Simulation summary

- PdV2O6 [C2/c], (021) surface: r²SCAN+U+rVV10 ionization potential (IP) 6.67 eV
- Gd2 O4 Sr1 [Pnma, #62]: r²SCAN+rVV10 formation energy from the elements -3.58 eV atom⁻¹
- Ge2 O48 Pd1 Si21 [C2, #5]: DFT-r2SCAN modulus of elasticity in shear 36 GPa, E-modulus 81 GPa
- Ni3(AsO4)2 [P21/c]: r²SCAN+U (remark: the magnetic order is undecided) highest magnetic moment on any atom 1.71 μ_B, spontaneous magnetization 0.16 T, energy gain of the FM state over the most stable alternative spin configuration -12 meV per magnetic atom
- N24 Si17 Ti1 [Pm, #6]: DFT-r2SCAN calculated density 3.22 g cm⁻³, energy relative to the most stable decomposition products 26 meV/atom, atomisation energy per atom 6.02 eV atom⁻¹
- BaAl2Te4 [P4/nbm]: DFT-r2SCAN calculated density 4.62 g cm⁻³, energy relative to the most stable decomposition products -72 meV/atom, atomisation energy per atom 3.70 eV atom⁻¹
- Hf15 O32 Si1 [P1, #1]: DFT-r2SCAN depth of the hole polaron level 2.29 eV, stabilisation energy of the self-trapped hole relative to the delocalised hole 0.882 eV
- NiCd [Fd-3m], (111) surface: RPBE (remark: on the Ni side of (111), next to Ni) DFT-RPBE CH4 dissociation barrier starting from the gas-phase molecule 0.79 eV, RPBE transition-state energy for CH4 dissociation 0.79 eV
- In1 Na1 O2 [R-3m, #166]: DFT-HSE06 volume per atom 12.4 Å3/atom
- Co1 Nb1 Si1 [Pnma, #62]: r²SCAN+rVV10 formation energy from the elements -0.70 eV atom⁻¹
- Ba1 Cu1 S3 Sc1 [Cmcm, #63]: the study of doping limits (r²SCAN, against HSE06's band edges) n-type doping limit (E_CBM − EF) 0.21 eV, p-type doping limit relative to the valence band maximum -0.57 eV, lower of the n-type and p-type doping limits -0.57 eV
- La7 Nb24 O72 Tm1 [Cm, #8]: DFT-HSE06 (remark: 4f levels left out) calculated energy band gap 3.30 eV
- Al3 Ba1 Ir1 [Imma, #74], (101) facet: r²SCAN+rVV10 work function 2.84 eV
- B1 Se2 [P2_1, #4], no spin: r²SCAN+rVV10 volume per atom 24.6 Å3/atom
- In1 Mo1 Zr2 [P4/mmm, #123]: DFT-r2SCAN E_surf for the lowest-energy termination of the most easily formed face 1.28 J m-2
- Ag1 Hg1 Mg1 [I4mm, #107]: DFT-r2SCAN formation energy from the elements -0.17 eV atom⁻¹
- Be1 O2 Zn1 [Pna2_1, #33]: an optimally tuned hybrid (PBE-based) short-range HFX fraction αSR (tuned) 30.8 %, second central moment of the Wannier function used in the tuning procedure 0.94 Å²
- TlTa63N64 [Fm-3m], no spin: DFT-r2SCAN volume per atom 10.8 Å3/atom
- C3 N1 Sc8 [R-3m, #166]: DFT-r2SCAN magnetic moment 0.00 Bohr magnetons per atom
- Fe7 Pd1 Se16 [R-3, #148]: DFT-r2SCAN highest magnetic moment on any atom 0.45 μ_B, spontaneous magnetization 0.05 T
- Al1 B6 Nb2 [P6/mmm, #191]: DFT-r2SCAN formation energy from the elements -0.49 eV atom⁻¹
- ScNiSi [Pnma]: DFT-r2SCAN volume per atom 14.7 Å3/atom; vs lab value: volume 14.81 Å³/atom (diffraction)
- Ba1 La2 S5 Zn1 [I4/mcm, #140]: r²SCAN+rVV10 formation energy from the elements -2.21 eV atom⁻¹
- MgZr2Be2 [P4/mbm], (111) surface: DFT-r2SCAN surface formation energy 1.96 J m-2
- Ba5Nb4O15 [P-3m1]: r²SCAN+rVV10 incompressibility 128 GPa
- rutile TiO2 [P42/mnm]: DFT-HSE06 calculated lowest direct bandgap 3.39 eV; vs lab value: smallest direct gap 3.2 eV (rutile)
- Ca2Fe2Ni15 [R-3m]: DFT-r2SCAN formation energy from the elements -0.07 eV atom⁻¹
- Ca4Cu3Zn2P5 [P63/mmc]: r²SCAN+rVV10 formation energy from the elements -0.94 eV atom⁻¹
- Cd1 Ga6 Te10 [C2, #5]: G0W0 with spin-orbit coupling calculated energy band gap 1.52 eV
- Cr2 W1 [I4/mmm, #139], (116) facet: DFT-r2SCAN work function 4.06 eV
- As1 Cu7 La8 O24 [Pm-3m, #221]: r²SCAN+U volume per atom 11.5 Å3/atom
- Al1 Cd1 Cu1 Te3 [C222_1, #20]: derived from a search for surface states (r²SCAN) (remark: may differ on a face or cut of like energy) surface-to-bulk band gap ratio (semilocal DFT) 100 %